PBEsol gives Ti47ReIn16 (space group Cm) a ΔEf of -0.2 eV per atom.
r2SCANh gives Cu2Ba2O3 (space group C2/m, #12) a ΔEf of -1.9 eV per atom.
r2SCAN gives Ru6VSc5 (space group Cmmm, #65) a ΔEf of -0.6 eV per atom.
r2SCAN gives δ-Ni3Nb a ΔEf of -0.3 eV per atom. Measurements on it find a formation enthalpy of -130 kJ/mol (give or take 0.049, by calorimetry).
r2SCAN+rVV10 predicts that CuGaSnS4 (space group I-4) has a ΔEf of -0.6 eV per atom.
r2SCAN+rVV10 gives Pb2TeSe (space group R-3m) a ΔEf of -0.6 eV per atom.
r2SCAN gives Mn7Zr6 (space group C2/m, #12) a ΔEf of -0.1 eV per atom.
r2SCAN predicts that CoFeB (space group Ima2, #46) has a ΔEf of -0.2 eV per atom.
r2SCANh predicts that Ga15Cu16SbTe16S16 (space group P1, #1) has a ΔEf of -0.5 eV per atom.
r2SCAN+rVV10 predicts that PaZr2 (space group P6/mmm) has a ΔEf of 0.2 eV per atom.
r2SCAN predicts that In4GeSb2Te (space group I-42m) has a ΔEf of -0.2 eV per atom.
r2SCAN predicts that Rb2NaPoO3(OH)3 (space group R3) (no spin) has a ΔEf of -1.2 eV per atom.
r2SCAN+U gives CaCo3O13P3 (space group P21/m, #11) a ΔEf of -2.1 eV per atom.
r2SCAN+U gives Cs2MnF4 (space group I4/mmm) a ΔEf of -3.0 eV per atom.
r2SCAN gives BiGeTe3 (space group R-3, #148) a ΔEf of -0.2 eV per atom.
r2SCAN predicts that TiWB2 (space group Amm2) has a ΔEf of -0.8 eV per atom.